First-principles data

Formula & Symmetry & Case & Method & Remark & Result & expt. \\
\hline
BaZnAsF & P4/nmm & - & r2SCAN & - & lattice parameter a 4.232 Å; length of lattice vector c 9.560 Å & a = 4.235, c = 9.543 Å (powder XRD) \\
(11-20) AgBiS2 surface & R-3m & 8.0 Å film & PBE & - & calculated minimum direct band gap 0.877 eV & - \\
NiCuAl3 & P3m1 & iron-on-nickel substitution (site 3 of 3), 1 in 9 & PBE & - & lattice parameter a 4.098 Å; length of lattice vector c 14.84 Å; mean distance between the dopant and its 11 nearest neighbours 2.547 Å; per-atom volume change ΔV/V_0 0.028 % & - \\
GaBSb2 & R3m & - & r2SCAN & - & N(E) within ~0.4 eV of E_F 0.045 states/eV per atom & - \\
NaSbSeTe & R3m & neutral selenium on the sodium site, 28-atom cell & PBEsol & - & average displacement of first-nearest-neighbor atoms away from the defect site -0.081 Å; maximum host-atom displacement 0.599 Å & - \\
Zn2SSe & R3m & Bi substituting for S (site 2 of 2), 1 in 8 & PBEsol & doubtful: the moment doesn't fit the electron count, so bands are partly filled on this k-mesh & total magnetic moment per cell 0.559 Bohr magnetons; highest spin moment of any atom 0.161 Bohr magnetons & - \\
(001) tetragonal γ-LiAlO2 surface & - & 4.7 Å film & PBEsol & - & mean nearest-neighbour distance 1.735 Å; z_max − z_min of the slab's atomic positions 3.348 Å; min. internuclear distance 1.672 Å & - \\
(100) YSc5N6 surface & C2/m & 13.8 Å film & PBE & - & E_surf 1.31 J/m² & - \\
Pb4Sn2S4TeSe & C2 & - & LAK & - & E_f -0.58 eV atom⁻¹ & - \\
cubic LuH2 & - & neutral carbon interstitial, 24-atom cell & r2SCAN & - & maximum host-atom displacement 0.161 Å & - \\
AgNO2 & Imm2 & - & HSE06@PBE & - & calculated width of the largest electronic gap close to E_F 2.703 eV; calculated energy separation between the highest filled and lowest empty states 2.703 eV & - \\
In3AlP2Sb2 & R3m & neutral aluminum vacancy, 32-atom cell, from the pure elements & PBE & doubtful: it includes the strain energy of another functional's geometry & formation enthalpy 1.09 eV & - \\